Calculated properties

According to DFT-r2SCAN, the (11-20) Ga2AlAs2Sb surface [P3m1] (10.3 Å film) has an electron affinity of 4.17 eV.

At the DFT (LDA) level, a sheet of BiSbSeTe2 [R3m] (2 layers) (remark: doubtful) shows an electron affinity of 4.83 eV.

At the DFT (LDA) level, a two-dimensional (2D) nanosheet of indium(II) sulfide (InS) shows an electron affinity of 3.89 eV.

At the MS2 level, the (1 1 0) face of gallium monophosphide (GaP) (13.5 Å film) shows an electron affinity of 4.40 eV. In the lab, it shows an electron affinity of 3.45 eV (single crystal, (110) face, cleaved surface, approximate preliminary value, photoemission).

According to DFT-PBE, the (0 0 1) wolframite nickel tungsten oxide surface (5.0 Å film) has an electron affinity of 6.33 eV.

At the DFT-HSE06 level, the (1 1 0) face of germanium(IV) selenide (GeSe2) [I-42d] (12.8 Å film) shows an electron affinity of 4.42 eV.

At the rev-vdW-DF2 level, a sheet of WSeTe [P-3m1] (3 layers) (remark: doubtful) shows an electron affinity of 3.64 eV.

According to DFT-PBE, a (100) film of CsCNS (about 8 Å thick, with O for the outermost S) has an electron affinity of 1.15 eV.

According to LAK, the (0 0 1) face of cobalt sulfoantimonide (CoSbS) [P213] (5.8 Å film) has an electron affinity of 4.39 eV.

At the rev-vdW-DF2 level, a sheet of α-SnSe [Pnma] (1 layer) shows an electron affinity of 3.54 eV. In the lab, SnSe (orthorhombic (GeS-type, Pnma)) shows an electron affinity of 4.03 eV ((100) face, photoemission plus optical absorption).

According to HSE06@PBE, a two-dimensional (2D) nanosheet of MoSSe [P63mc] (1 layer) (remark: doubtful) has an electron affinity of 3.92 eV.

At the revPBE+D3(BJ) level, the (11-20) ordered Mg0.5Cd0.5Se surface [R3m] (4.3 Å film) shows an electron affinity of 3.28 eV.